Calculated properties

* Cu2Pt3Ge (No. 65), constrained to the Ni3Cu2Ge lattice: DFT-PBEsol (remark: without LO-TO splitting) highest phonon wavenumber at q = 0 (without LO–TO splitting) 348 1/cm
* Cd4Te3Se (No. 215): PET-OMAD-S (machine-learned potential) average volume per atom 32.7 A^3/atom
* Ga5P4Sb (No. 119): PET-OMat-S (machine-learned potential) ΔEf -0.32 eV atom⁻¹
* AgNaSe (No. 194): DFT (LDA) (remark: without LO-TO splitting) highest phonon wavenumber at q = 0 (without LO–TO splitting) 201 1/cm
* Fe2SnPb (Imm2): SevenNet-l3i5 (machine-learned potential) isotropic aggregate VS 1.958 km/s, Debye temperature from elastic wave velocities 242.8 K
* In5AgCa (No. 123): optPBE-vdW average volume per atom 26.5 A^3/atom
* BiLi2CsBr6 (No. 148), +1% biaxial strain parallel to (10-10), zero out-of-plane strain: DFT (r2SCAN) static dielectric constant 9.7
* Ni2HfSi2 (No. 139): DFT (r2SCAN) length of lattice vector a 3.723 Å, lattice parameter c 9.624 Å, theoretical density 8.762 g/cm^3, mean nearest-neighbor separation 2.371 Å
* Ga2WTi5 (No. 139): DFT (r2SCAN) (remark: doubtful: the average over energy may be far from the value at the Fermi level itself, and can even change the other way) DOS near EF (about ±0.2 eV) 1.114 states/eV per atom
* Al4GaPAs4 (No. 44), external pressure of 1.5 GPa: rMS-RPBEl average volume per atom 22.5 A^3/atom
* WTi2 (No. 139), ε_biax = -3% in the (001) plane: DFT-PBEsol average volume per atom 15.6 A^3/atom
* chalcopyrite GaCuTe2 (No. 122): DFT (r2SCAN) ΔEf -0.35 eV atom⁻¹; vs measured: formation enthalpy -168.2 kJ/mol, or -0.4358 eV/atom
* Al2AgZn3 (No. 6): DFT-PBEsol calculated band gap 0.00 eV
* La2CF2 (P-3m1): hybrid DFT (HSE06) calculated minimum direct band gap 1.594 eV, orientationally averaged effective hole mass (harmonic average) 2.242 m₀
* IrTaSi (No. 216), -2.25% biaxial strain parallel to (001), zero out-of-plane strain: DFT (r2SCAN) calculated band gap 0.88 eV
* Pb2CdS3 (No. 71), +1.6% biaxial strain parallel to (001), zero out-of-plane strain: DD-RSH-CAM calculated minimum direct band gap 1.765 eV
* Sn4Cu2Ni (No. 12), uniaxial strain ∥ [001]: +1%: hybrid DFT (HSE06) average volume per atom 19.1 A^3/atom
* LaBiO2S (I4mm): MACE-MPA-0+D3(BJ) (machine-learned potential) (remark: without LO-TO splitting) highest phonon wavenumber at q = 0 (without LO–TO splitting) 460 1/cm
* RuZrHfN3 (No. 156): PET-OMat-S (machine-learned potential) (remark: without LO-TO splitting) highest phonon wavenumber at q = 0 (without LO–TO splitting) 544 1/cm
* antiperovskite InEr3C (No. 221): DFT (r2SCAN) (remark: not the ground state) net magnetic moment μ 1.80 Bohr magnetons per atom
* IrRu3 (No. 25): BLYP ΔEf -0.04 eV atom⁻¹
* Al3Ir2Sc (No. 191): hybrid DFT (HSE06) calculated band gap 0.00 eV
* AlAgS2 (No. 33), external pressure of 6 GPa: DFT-PBEsol average volume per atom 19.3 A^3/atom; vs measured: AlAgS2 (P3m1) at ambient pressure: volume 18.14 Å³/atom (diffraction)
* Ga2NAs (No. 156), ε_biax = +1% in the (0001) plane: DFT (LDA) average volume per atom 16.4 A^3/atom
* Zn2Ca2Ba (No. 65): DFT (r2SCAN) length of lattice vector a 4.484 Å, cell parameter along the b axis 16.74 Å, lattice parameter c 4.471 Å, theoretical density 3.446 g/cm^3, mean nearest-neighbor separation 2.982 Å
* Pb2Cu2ScCa (No. 164), ε_biax = +1.5% in the (0001) plane: HISS average volume per atom 22.8 A^3/atom
* Al2GaScN4 (No. 160): DFT-PBEsol elastic stiffness coefficient c13 90.80 GPa, elastic stiffness coefficient c33 375.7 GPa, elastic stiffness coefficient c44 21.93 GPa, Poisson's ratio νH in the Hill approximation 0.356
* Al2PAs (No. 26): PET-MAD-S 1.6 (machine-learned potential) direction-averaged lattice contribution to the thermal conductivity at 300 K 52.34 W m-1 K-1, direction-averaged lattice contribution to the thermal conductivity at 300 K with every element isotopically pure 52.34 W m-1 K-1
* AlMoB4 (No. 191): HSE12s DOS near EF (about ±0.2 eV) 0.275 states/eV per atom
* Ca4PAsBr2 (P2/m): DFT (LDA) (remark: doubtful) effective mass of electrons 0.47 m₀
* Zn2MgTe3 (No. 157): evGW@r²SCAN calculated band gap 2.85 eV
* Co4Ca2B4ON (No. 65), uniaxial strain ∥ [100]: -2.4%: DFT (r2SCAN) (remark: without LO-TO splitting) highest phonon wavenumber at q = 0 (without LO–TO splitting) 1149 1/cm